ScIr3B (Pm-3m): calculated and measured properties

Volume: calculated: r2SCAN+rVV10 13.84 Å³/atom; PBEsol 13.78 Å³/atom; revTPSS 13.79 Å³/atom; r2SCAN 13.96 Å³/atom; PBE 14.21 Å³/atom | lab: 12.79 Å³/atom (diffraction)